Computed values

[HSE06+D3(BJ)] Pt2 Se6 Sn1 (P-3m1): volume per atom = 21.0 Å³/atom
[HSE06] ordered Rb0.5Li0.5Cl (Cmcm): volume per atom = 27.3 Å³/atom
[HISS] wurtzite ZnO (P63mc), -0.5% uniaxial strain along [1-100]: volume per atom = 11.7 Å³/atom [lab value: unstrained ZnO (P63mc): volume = 11.90 Å³/atom (298 K, diffraction)]
[HSE06+D3(BJ)] S1 Se5 Zr3 (P3m1), -1% biaxial strain parallel to (0001): volume per atom = 23.0 Å³/atom
[PET-MAD-S 1.6 (machine-learned potential)] C3 Hf1 N3 Ti5 (P4mm): volume per atom = 10.3 Å³/atom
[r2SCAN] As1 Cs1 P2 Zn4 (P4/mmm): volume per atom = 22.1 Å³/atom
[LAK] Ru (Fm-3m): volume per atom = 14.1 Å³/atom [lab value: Ru (P63/mmc): volume = 13.55 Å³/atom (diffraction)]
[OFR2] TiNbZn2 (P4/mmm): volume per atom = 15.2 Å³/atom
[HISS] B4 Ga3 P7 (I-4m2), -3% biaxial strain parallel to (100): volume per atom = 14.1 Å³/atom
[r2SCAN] AlBN2 (Pmc21): volume per atom = 8.0 Å³/atom
[PBEsol] Ca1 Ge1 Pt1 Si2 (Fmm2): volume per atom = 18.1 Å³/atom
[r2SCAN] Cu1 Ge2 Mn1 Pd1 (I-4m2): volume per atom = 16.0 Å³/atom